First-principles data

HSEsol gives cubic Al₄SbAs₃ [P-43m] a calculated band gap of 1.3 eV. RPBE gives rhombohedral GeSi₄ [R3m] a calculated band gap of 0.6 eV. As measured, Si0.8Ge0.2 (alloy, amorphous) has an optical gap of 1.62 eV (film, hydrogenated (a-Si1-xGex:H), glow discharge). r²SCAN predicts that tetragonal Ta₂Nb₂CN₃ [I4/mmm] (under an applied pressure of 5 GPa) has a cell length a of 4.400 angstrom, a c-axis lattice parameter of 8.823 angstrom, a mass per unit volume of 11.70 g/cc, a ⟨dNN⟩ of 2.182 angstrom, a shortest center-to-vertex distance in the Ta coordination polyhedron of 2.200 angstrom and a distance from Ta to its farthest first-shell neighbor of 2.206 angstrom. rev-vdW-DF2 gives orthorhombic chromium sulfide bromide [Pmmn] (-1.6% uniaxial deformation along [001]) a distance from S to its farthest first-shell neighbor of 2.395 angstrom and a strain averaged over the two transverse directions of 0.164 %. PBE predicts that hexagonal MnVC₂ [P-6m2] (-2% uniaxial deformation along [0001]) has an electronic density of states near the Fermi level (within about 0.2 eV) of 0.428 states/eV per atom and an average band velocity magnitude at EF of 2.361 10⁵ m/s. PBE gives trigonal EuZn₂PAs [P3m1] (+3.6% [11-20]/[1-100] shear strain) a net magnetization of 1.4 μ_B/atom. SevenNet-0 (machine-learned potential) predicts that cubic Ta₆GeSi [Pm-3] ((110) biaxial strain, ε = -1%) has a volume per atom of 17 A^3/atom. PBE gives orthorhombic Ta₂Mo₃Co₃ [Amm2] (under an applied pressure of 2.5 GPa) an electronic density of states near the Fermi level (within about 0.2 eV) of 1.254 states/eV per atom. PBE predicts that rhombohedral Bi2Se3 [R-3m] (remark: doubtful: the gap is so narrow that the bands may be crossed or inverted) has a calculated minimum direct band gap of 0.129 eV. When it is measured, the band gap is 0.3 eV (quintuple-layer structure, ARPES). PBEsol predicts that hexagonal TiZrGe₂ [P-6m2] has a N(EF) of 0.879 states/eV per atom, an average band velocity magnitude at EF of 3.578 10⁵ m/s, a GH of 49.90 GPa, a Young's modulus E in the Hill approximation of 131.6 GPa, a Poisson's ratio from the Hill-averaged bulk and shear moduli of 0.319 and a vL (polycrystal) of 5.264 km s⁻¹. LDA predicts that trigonal MgBeO₂ [P3m1] (+0.5% uniaxial deformation along [1-100]) has a volume per atom of 9 A^3/atom. PET-OMat-S (machine-learned potential) gives a 2D slab of niobium diselenide (under an in-plane biaxial strain of -0.5%) a frequency of the lowest Γ-point optical mode (negative values denote imaginary frequencies) of 125.6 cm⁻¹. revTPSS gives SiSn [Cm] (+1% biaxial strain in the (001) plane) (remark: doubtful) an electronic density of states near the Fermi level (within about 0.4 eV) of 0.429 states/eV per atom and an E_strained − E_unstrained of 0.805 meV per atom. LDA gives monoclinic Si₂GeN₄ [P2₁/m] a shortest center-to-vertex distance in the Ge coordination polyhedron of 1.807 angstrom and a distance from Ge to its farthest first-shell neighbor of 1.840 angstrom. MS2 predicts that monoclinic Si₃Ge₅ [Pm] has a volume per atom of 22 A^3/atom. optB88-vdW gives Hf2ZrO6 [P-3m1] a calculated minimum direct band gap of 3.799 eV.